First-principles data

## Ga3As2Sb (I-4m2)
r2SCAN results
cell volume per atom: 24.7 A^3/atom

## rocksalt VC (#225)
PBEsol results
DOS(E_F): 0.554 states/eV per atom
average band velocity magnitude at E_F: 4.758 10⁵ m/s

## ordered Ga0.5Al0.5Sb (#26), +5.4% shear strain between [100] and [010]
MACE-MPA-0 (machine-learned potential) results
remark: without LO-TO splitting
highest optical phonon frequency at Γ: 287 cm⁻¹

## PdCoB2 (#119)
PET-OMat-S (machine-learned potential) results
C44: 94.58 GPa
ν_VRH: 0.357
v_L (polycrystal): 6.280 km s⁻¹
transverse sound velocity v_t of the polycrystalline aggregate: 2.958 km s⁻¹
Θ_D (elastic): 472.7 K

## TiTaRu2 (#225), at 3 GPa
PBE results
cell volume per atom: 15.1 A^3/atom

## Ge2BiGaTe5 (#156)
r2SCAN+rVV10 results
E_form: -0.13 eV/atom

## α-quartz SiO2 (P3221)
rigid-ion Morse (force field) results
cell volume per atom: 12.7 A^3/atom
lab value: volume 12.58 Å³/atom (298 K, diffraction)

## Sn4Si3C (P3m1)
PBE results
density of states within about 0.2 eV of the Fermi energy: 0.095 states/eV per atom

## BeAu2 (#139)
LAK results
remark: doubtful: it relaxed to a cell whose proportions differ from the given one's by over 8%
cell volume per atom: 15.4 A^3/atom

## Ca3CdF8 (Cmmm)
PBE results
lattice parameter a: 7.800 Å
lattice constant b: 11.02 Å
length of lattice vector c: 3.894 Å
ρ_calc: 3.816 g/cm³
avg. NN distance r_NN: 2.385 Å
smallest first-neighbour distance of calcium: 2.384 Å

## Yb2SO (P4/mmm), -1% biaxial strain in the (001) plane
r2SCAN results
E_strained − E_unstrained: 2.644 meV/atom
mean biaxial stress (tension positive): -2.446 GPa

## Pb4SnSe5 (#139), +3% biaxial strain in the (001) plane
MS2 results
theoretical minimum direct band gap: 0.179 eV

## Al6TeSe2S3 (#8)
LDA results
remark: doubtful: it includes the strain energy of another functional's geometry
E_form: -0.80 eV/atom

## Cu2ZnSnS4 (#121), +0.8% biaxial strain in the (001) plane
PBE results
lattice strain Δd/d_0 of the (001) planes: -0.975 %

## ordered Sc0.5Ga0.5N (#123), +3% biaxial strain in the (001) plane
PET-OMat-S (machine-learned potential) results
cell volume per atom: 11.2 A^3/atom

## Be3ZnS2Te2 (#160)
PBE results
arithmetic mean of the Voigt and Reuss shear moduli: 41.02 GPa
Hill-averaged Young's modulus: 101.8 GPa
C11: 124.1 GPa
C12: 39.16 GPa
C13: 30.46 GPa

## MgAg2SiO4 (#164)
PBE results
density of states within about 0.2 eV of the Fermi energy: 0.421 states/eV per atom

## Ba3Y2O6 (#139)
MACE-MPA-0 (machine-learned potential) results
bulk elastic modulus: 82 GPa

## TiVO4 (#119), -1% biaxial strain in the (110) plane
PBEsol results
density of states within about 0.2 eV of the Fermi energy: 0.506 states/eV per atom
spin polarisation in the vicinity of the Fermi level: 87.73 %
largest local spin magnetic moment μ_spin: 0.702 Bohr magnetons
E_strained − E_unstrained: 1.404 meV/atom
mean biaxial stress (tension positive): -2.096 GPa

## Sc4Ir7Co (C2/m)
PBEsol results
E_form: -0.70 eV/atom

## K2TaBiO6 (#225)
r2SCAN results
lowest zone-center optical phonon frequency (negative if imaginary): 95.15 cm⁻¹

## ordered Ta0.5Nb0.5Ru (#123), +1.6% biaxial strain in the (001) plane
optB88-vdW results
remark: doubtful
E_strained − E_unstrained: 7.859 meV/atom

## NaBeAs (P63/mmc)
HSE06@PBE results
theoretical energy band gap: 2.01 eV

## Pt2Si (I4/mmm), +1% uniaxial strain along [001]
PBE results
lowest zone-center optical phonon frequency (negative if imaginary): 123.2 cm⁻¹